Simulation summary

Cu2CoScO5 in C2/c by r2SCAN+U → density 5.31 g cm⁻³, energy relative to competing phases 74 meV/atom
BeGeN2 in Pna21 by HSE06 → computed smallest direct band-gap energy E_g,dir 5.03 eV; vs observed: BeGeN2 (Pmc21): band gap 4.9 eV (powder, diffuse reflectance)
Cr2VO5 in P2/c, monoclinic by r2SCAN+U → density 4.88 g cm⁻³, energy relative to competing phases 16 meV/atom
SrMn3O4 in P-43m, cubic by HSE06 → mean atomic volume 14.8 A^3/atom
CaRu2O5 in Pnma, orthorhombic by r²SCAN → ΔH_f -1.73 eV atom⁻¹
Na12Mg2W3O17 in P-1 by r2SCAN+rVV10 → mean atomic volume 11.2 A^3/atom
GdGaO2 in P2/m by r²SCAN → density 6.41 g cm⁻³, energy relative to competing phases 151 meV/atom, cohesive energy per atom 5.78 eV atom⁻¹, D(E_F) 0.12 per eV per atom
Ag4TeO5 in P-1, triclinic by HSE06 → computed electronic band gap 0.86 eV
CoNi5Si3 in Amm2, orthorhombic, double counting: fixed, bands: r2scan, kelvin: 600 by r2SCAN+DMFT at 600 K with a fixed double counting, paramagnetic → DMFT spectral gap in the paramagnetic state 0.0 eV, Sommerfeld coefficient γ per formula unit from DMFT 7.5 mJ/(mol K²), largest PM-state long-lived site magnetic moment along one axis calculated with DMFT 0.16 μ_B, maximum root-mean-square z component of the instantaneous local moment in DMFT 1.34 μ_B
BaNi3Se4 in P21/c, monoclinic by r²SCAN → ΔH_f -0.75 eV atom⁻¹
YMnScGaO6 in P31m by r2SCAN, by a search for non-collinear orders → net magnetisation with non-collinear spins allowed 0.00 μB per formula unit
CaCuO2 in P4/mmm, tetragonal by r²SCAN → maximum local moment m_max 0.47 μ_B, saturation magnetization 0.00 T, ferromagnetic stabilization energy relative to the lowest competing magnetic order -40 meV per magnetic atom; vs observed: ordered moment 0.51 μB (for Cu)
LiCuS in F-43m by r2SCAN+rVV10 → ΔH_f -0.83 eV atom⁻¹
CuIn2GeO6 in P21/c, monoclinic by r²SCAN → density 7.02 g cm⁻³, energy relative to competing phases 48 meV/atom, cohesive energy per atom 4.54 eV atom⁻¹
WMo2N6 in Pm, monoclinic by r²SCAN → maximum local moment m_max 0.82 μ_B, saturation magnetization 0.00 T, magnitude of the spin polarization at the Fermi level 0.00 %, ferromagnetic stabilization energy relative to the lowest competing magnetic order -55 meV per magnetic atom
DyFeC in P42/mmc, tetragonal by r²SCAN (remark: 4f moments left out) → net spin moment 0.00 μB/atom
WBeB in P-6m2, hexagonal by r²SCAN → net spin moment 0.00 μB/atom
Co4(CN2)N3 in P-4m2, (102) surface by r²SCAN → surface energy 1.08 J/m²
ZnNiGeO4 in P4122, tetragonal by r2SCAN+U → ΔH_f -1.69 eV atom⁻¹
BaCl2 in P63/mmc by r2SCAN+rVV10 → computed electronic band gap 4.15 eV
TaTc3O12 in Im-3m, cubic by r²SCAN → net spin moment 0.00 μB/atom
Zn2O in Cmc21, orthorhombic by r²SCAN → ΔH_f -1.05 eV atom⁻¹
YTa3N6 in P212121, orthorhombic by r²SCAN → net spin moment 0.00 μB/atom
Ba5CuC2O2 in Pm, monoclinic by r²SCAN → ΔH_f -1.11 eV atom⁻¹
ZnTiSb2O6 in P21/c, monoclinic by r2SCAN+rVV10 → net spin moment 0.00 μB/atom
BaSrZr2O6 in Cmmm, orthorhombic, (001) face by r²SCAN → surface energy 1.16 J/m²
P2S5 (phosphorus pentasulfide) in C2, monoclinic by TASK → computed TASK lowest direct band gap minus fundamental band gap 0.24 eV
Bi2GaSnTe6 in P3m1, trigonal by r2SCAN+rVV10 → mean atomic volume 33.5 A^3/atom
ZnFeInO4 in P-6m2, hexagonal by r2SCAN+U → ΔH_f -1.78 eV atom⁻¹
B2O3 in Cc by r²SCAN → modulus of elasticity in shear 164 GPa, Young's modulus 381 GPa; vs observed: B2O3 (amorphous): shear modulus 6.8 GPa (glass, listed for glass transition range), Young's modulus 17.4 GPa (293 K)
PtSc2S4 in R-3m by r2SCAN+rVV10 (remark: the magnetic order is undecided) → maximum local moment m_max 0.89 μ_B, saturation magnetization 0.16 T, magnitude of the spin polarization at the Fermi level 46 %
LiNbCrB6 in P63/mmc, hexagonal by r²SCAN → ΔH_f -0.49 eV atom⁻¹